Compound, Symmetry, System, expt., Method, Remark, Result
cubic Mg3Sb2P4, P-43m, "neutral Va_Mg, supercell of 36 atoms", -, GGA-PBEsol, -, density of states within about 0.4 eV of the Fermi level 0.285 states/eV per atom
orthorhombic AlNbO4, Cmmm, "(010) facet, film 12.9 angstroms in thickness", -, HSE06@PBE, -, theoretical smallest direct gap 3.571 eV
rhombohedral GaBP2, R3m, "(11-20) facet, film 3.5 angstroms in thickness", -, r²SCAN, -, surface energy 0.55 J/m²
tetragonal ordered Hf0.5Ti0.5O2, I4_1/a, -, "Hf0.5Ti0.5O2 (orthorhombic, Pbcn): optical gap 3.42 eV (nanostructure, nanocrystalline sputtered film, allowed indirect transition, optical transmission)", GW (G0W0 from PBE), -, theoretical band gap 5.06 eV
hexagonal NbWSe4, P-6m2, "vanadium substituting for tungsten, 1 in every 4 substituted", -, r2SCAN+rVV10, "doubtful: the cells may differ in a second way, such as a distortion that only some of them made, so their differences needn't come from the stated change", density of states within about 0.4 eV of the Fermi level 0.476 states/eV per atom
monoclinic CdSnSi2O6, C2/c, "neutral Sn_Cd, 40-atom supercell, referenced to the pure elements", -, GGA-PBEsol, -, formation energy 0.64 eV
cubic Li2O, Fm-3m, "(311) facet, film 12.6 angstroms in thickness", -, MACE-MPA-0+D3(BJ) (machine-learned potential), -, surface energy 2.04 J/m²
cubic Fe, Fm-3m, "(001) facet, film 5.1 angstroms in thickness", Fe (phase not stated): mean surface energy 2.1 J/m² (generally measured just below melting point), GGA-PBE, doubtful: it includes the strain energy of another functional's geometry, surface energy 3.46 J/m²
trigonal CdHgZnSe3, P3m1, "(11-20) facet, film 6.4 angstroms in thickness", -, GGA-PBEsol, doubtful: it includes the strain energy of another functional's geometry, surface energy 0.36 J/m²
orthorhombic Ca2CuO3, Immm, -, -, revPBE, doubtful: it includes the strain energy of another functional's geometry, formation energy -2.10 eV per atom
SnGe7, P3m1, "neutral Sn vacancy, 32-atom cell, Sn-rich", -, DFT-LDA, doubtful: it includes the strain energy of another functional's geometry, formation energy 1.97 eV
KLaTe2, R-3m, "neutral Te vacancy, 28-atom cell", -, GGA-PBE, -, mean outward shift of the defect site's first shell of neighbours 0.097 Å; largest shift of a host atom 0.149 Å
monoclinic CdPbSnS3, Pm, -, -, r²SCAN, doubtful: the gap is so narrow that the bands may be inverted, electron effective mass 0.21 electron masses
monoclinic HfSSe, C2/m, "ultrathin sheet, 1 ML", -, PBE+D3(BJ), -, electron effective mass 0.32 electron masses
monoclinic Y2Hf2O7, C2/m, "neutral Va_O (2-fold site), supercell of 33 atoms", -, GGA-PBEsol, -, mean outward shift of the defect site's first shell of neighbours -0.169 Å; largest shift of a host atom 0.169 Å
β-GaSe, -, "ultrathin sheet, 2 ML", GaSe (phase not stated): electron affinity 3.35 eV, PBE+D3(BJ), -, electron affinity 3.97 eV
hexagonal ordered Ta0.5Nb0.5N, P-6m2, "neutral Nb_Ta, supercell of 48 atoms", -, AM05, -, density of states within about 0.4 eV of the Fermi level 0.192 states/eV per atom
trigonal WMo3Se4Te4, P3m1, "Bi_Te (site 1 of 4), 1 in every 12 substituted", -, optB88-vdW, doubtful, net spin moment of the cell 0.000 μB; largest spin moment on one atom 0.000 μB
monoclinic Ag5Al, P2/m, -, -, GGA-PBE, -, density of states within about 0.4 eV of the Fermi level 0.294 states/eV per atom
monoclinic Ca2MgCdSi4O12, C2, -, -, PW91, -, hole mass (harmonic mean over directions) 2.495 m_e
monoclinic ordered W0.5Mo0.5Si2, C2/m, -, -, RPBE, -, density of states within about 0.4 eV of the Fermi level 0.129 states/eV per atom
tetragonal Bi2O2Se, I4/mmm, "(100) facet, film 7.7 angstroms in thickness", "Bi2O2Se (I4/mmm): ionisation energy 5.1 eV (n-type, valence band level)", HSEsol, -, ionization energy 5.43 eV
monoclinic ordered Ge0.4Si0.6, C2/m, "(100) facet, 9.8 Å layer with hydrogen surface passivation", -, GGA-PBE, doubtful: it includes the strain energy of another functional's geometry, surface energy relative to the bulk and H2 molecules 0.142 J/m²
CsICl2, R-3m, "(11-20) surface, 15.0 Å film", -, HSE06@PBE, -, electron affinity 3.24 eV
MoAsP, Cm, -, -, WC, -, density of states within about 0.4 eV of the Fermi level 0.329 states/eV per atom
monoclinic VMoCo2Ni2, C2, -, -, PET-OMat-S (machine-learned potential), -, formation energy -0.08 eV per atom
defect stannite ZnIn2Se4, I-42m, "(101) facet, film 10.5 angstroms in thickness", "ZnIn2Se4 (I-42m): band gap 1.82 eV (film, 293 K, optical absorption)", HSE06@PBE, -, theoretical smallest direct gap 1.823 eV
rock-salt LuBi, Fm-3m, "(001) facet, film 15.3 angstroms in thickness", -, GGA-PBEsol, -, surface energy 0.60 J/m²
Nb3B2, P4/mbm, -, "a = 6.185, c = 3.281 Å (U3Si2 type), density 7.99 g/cm³ (D5a, tetragonal, calculated from lattice constants, X-ray)", GGA-PBEsol, -, lattice constant a 6.164 Å; lattice constant c 3.267 Å; density 8.037 g/cm³; mean distance to the nearest neighbour 2.216 Å; shortest distance between two atoms 1.845 Å
cubic CrFeCoZn, F-43m, "(110) facet, film 4.1 angstroms in thickness", -, DFT-LDA, -, work function 4.45 eV
rhombohedral ordered Mg0.5Hg0.5Se, R3m, "(11-20) facet, film 4.3 angstroms in thickness", -, r²SCAN, -, ionization energy 6.13 eV
trigonal ordered In0.5Ga0.5S, P-3m1, "ultrathin sheet, 2 ML", -, HSE06@PBE, -, theoretical smallest direct gap 2.408 eV